Calculated properties

orthorhombic InS (Pnnm) | PBEsol+D3 (remark: doubtful: it relaxed to a cell whose proportions differ from the given one's by over 8%) | E_form -0.6 eV/atom; vs lab value: formation enthalpy -33.6 kcal/mol (298 K, combustion calorimetry)
orthorhombic SrLiCuO₂ (Imma), periodic 1/1 multilayer | vdW-DF2 | E_form -2.1 eV/atom
tetragonal WIr₂Pt₂ (P4/m), periodic 1/1 multilayer | vdW-DF-C09 (remark: doubtful: it includes the strain energy of another functional's geometry) | E_form -0.2 eV/atom
tetragonal TaNbCo₈Cu₂ (P4̄m2), periodic 2/2 multilayer | r2SCAN meta-GGA | E_form 0.0 eV/atom
MgTaPt2 (P4/mmm) | OFR2 | E_form -0.8 eV/atom
monoclinic HfZrInN (P2/c), periodic 2/2 multilayer | DFT (PBEsol) | E_form -1.2 eV/atom
cubic MnRhCoGa (F4̄3m) | r2SCAN meta-GGA | E_form -0.4 eV/atom
orthorhombic Ca₂Al₂Ga₂SnGe (Cmmm), periodic 1/1 multilayer | vdW-DF2 | E_form -0.2 eV/atom
B2 MgY (Pm-3m) | TM (remark: doubtful: it includes the strain energy of another functional's geometry) | E_form -0.1 eV/atom; vs lab value: formation enthalpy -25.2 kJ/mol (powder)
monoclinic SrCaVO₃ (P2/c), periodic 2/2 multilayer | HSE06 hybrid DFT (remark: not the ground state) | E_form -2.7 eV/atom
monoclinic BaMgO₄ (C2) | WC (remark: doubtful: it includes the strain energy of another functional's geometry) | E_form -1.6 eV/atom
monoclinic ZnHgAs₂P₂ (C2), periodic 1/1 multilayer | HSE06 hybrid DFT (remark: doubtful: it includes the strain energy of another functional's geometry) | E_form -0.1 eV/atom
trigonal CdHgC₂N₄ (P3̄m1), periodic 3/3 multilayer | HSE06 hybrid DFT | E_form 0.3 eV/atom
tetragonal RuIn₂ (P4/mmm) | RPA@r2SCAN | E_form -0.1 eV/atom
orthorhombic Ti₂Cu₃Ag₃ (Pmm2), periodic 1/1 multilayer | PET-MAD-S 1.6 (machine-learned potential) | E_form 0.1 eV/atom
orthorhombic ordered TiI₂.₅Br₀.₅ (Amm2) | DFT-LDA (remark: doubtful: it includes the strain energy of another functional's geometry) | E_form -1.3 eV/atom